First-principles data

Compound; Space group; System; measured; Theory; Remark; Result
ordered Cu5Al0.5In0.5; P-62m, no. 189; 2 + 2 superlattice; -; GGA-PBEsol; -; cell volume per atom 12 A^3/atom
AlAg; P-3m1, no. 164; 4 + 4 superlattice; AlAg (R-3m): volume 17.18 Å³/atom (diffraction); GGA-PBEsol; -; cell volume per atom 16 A^3/atom
BaPbZn2Sb2F2; P2_1/m, no. 11; 2 + 2 superlattice; -; GGA-PBEsol; -; formation energy per atom -1.3 eV per atom
Cs2PdBiSb; C2/m, no. 12; 2 + 2 superlattice; -; HSE; -; "mass per unit volume 5.638 g/cm^3; mean nearest-neighbour (NN) spacing 3.105 angstrom; lattice constant a 15.26 angstrom; b 7.812 angstrom; c lattice constant 13.89 angstrom; cell angle beta (conventional cell) 89.97 deg"
VFeNi2; P4/mmm; -; -; rMS-RPBEl; doubtful; total magnetic moment per atom 0.2 μB per atom
Hf2Al; Cmcm; -; -; r2SCAN-L; -; density of states within about 0.4 eV of the Fermi energy 0.789 states/eV per atom
Mg4Y6AlZn; P2/c; 2 + 2 superlattice; -; GGA-PBEsol; -; formation energy per atom -0.2 eV per atom
Hf2Nb2C2SeS; P-6m2; 1 + 1 superlattice; -; HSE; -; calculated band-gap energy 0.0 eV
epsilon-Ag3Sn; -; -; band gap 0 eV (a metal, no gap); BEEF-vdW; -; calculated band-gap energy 0.0 eV
Pt2Rh2CuAl3; Pmm2; 2 + 2 superlattice; -; MACE-MPA-0 (machine-learned potential); -; cell volume per atom 14 A^3/atom
La2Y2PTeSe2; Pm, no. 6; 1 + 1 superlattice; -; r²SCAN; -; cell volume per atom 27 A^3/atom
Mn2FePb3; Cmmm, no. 65; -; -; PBEsol+DMFT; -; "largest paramagnetic-state d-shell local moment at long times 2.913 μB; highest instantaneous on-site magnetic moment of the d electrons 3.208 μB"
Sr2Au3Al4As; P-4m2, no. 115; -; -; GGA-PBEsol; -; cell volume per atom 21 A^3/atom
Zn2VS4; I-4; -; -; SevenNet-l3i5 (machine-learned potential); -; cell volume per atom 21 A^3/atom
ordered NbCoSi0.5Ge0.5; P2_1/m, no. 11; 2 + 2 superlattice; -; MACE-MPA-0 (machine-learned potential); -; formation energy per atom -0.6 eV per atom
Zr6FeSe2; P-62m, no. 189; -; -; HSE; -; cell volume per atom 19 A^3/atom